Simulation summary

ClFeO4W in Pmmn, up-up-down-down magnetic structure; rMS-RPBEl; magnetic moment 0.0 μB/atom
Ni5Zn in Cmmm, keeping the MgNi5 lattice; r²SCAN; magnetic moment 0.5 μB/atom
AlCr3Pt12 in P4/mmm; HISS (remark: doubtful: the run may have ended in a false, metastable or unconverged electronic or spin state); magnetic moment 0.4 μB/atom
D03-ordered AlFe3, uniaxial ε_[111] = -3.6%, ε⊥ = 0; LDA; magnetic moment 0.8 μB/atom [expt.: unstrained AlFe3 (Fm-3m): saturation moment per atom 1.3 μB]
AsMnTi in P-62m, FM configuration; r²SCAN; magnetic moment 0.8 μB/atom
Mn3S2Te in P63mc; GAM; magnetic moment 2.5 μB/atom
Cl2F2KV in P4/mmm; r²SCAN; magnetic moment 0.3 μB/atom
KCoBr3 in P63/mmc, spins ferromagnetic; rMGGAC; magnetic moment 0.6 μB/atom
MnPtSe3S in Pm, spins up-up-down; LDA; magnetic moment 0.1 μB/atom
Fe2MnNi2Pt in P4mm; GGA-PBEsol (remark: doubtful); magnetic moment 0.0 μB/atom
perovskite-type CMn4, ε_[001] = +3.6%, uniaxial; r²SCAN; magnetic moment 2.6 μB/atom
Al4Co3Cu in P3m1, keeping the Co3CuIn4 lattice; HSE (remark: doubtful: a control may not isolate what it is meant to, or may not be quite as described); magnetic moment 0.8 μB/atom
S3Se5Sn2V2 in P3m1, FM state; rev-vdW-DF2; magnetic moment 0.2 μB/atom
BiCl6KMn in P312; PBEsol+SOC; magnetic moment 0.6 μB/atom
UAsTe in I4/mmm; N12-SX; magnetic moment 0.7 μB/atom [expt.: saturation moment per atom 0.43 μB (magnetization)]
CrP4Ti3 in P2/m; HSE (remark: not the ground state); magnetic moment 0.5 μB/atom
FeF3 in Pm-3m, spins up-up-down-down; OFR2; magnetic moment 0.0 μB/atom
Ni3ScSi2 in P6/mmm, keeping the YNi3Si2 lattice; r²SCAN; magnetic moment 0.0 μB/atom
Co5Pt6Si in Cmmm; HISS; magnetic moment 1.1 μB/atom
Fe2GeMn2Sc4Si3 in Pm; r²SCAN; magnetic moment 1.0 μB/atom
CoFe5Ni in Cm, under biaxial strain of -4.5% in the (100) plane, other dimensions fixed; r²SCAN; magnetic moment 2.3 μB/atom
Co2Pd2Ni3 in Cm, +1.5% shear strain between [010] and [100]; HSE; magnetic moment 1.0 μB/atom
Ag3F7Fe in Cmmm, applied [100]–[001] shear of +1.8%; r²SCAN; magnetic moment 0.4 μB/atom
AgAl3Co3 in I4mm; r²SCAN; magnetic moment 0.6 μB/atom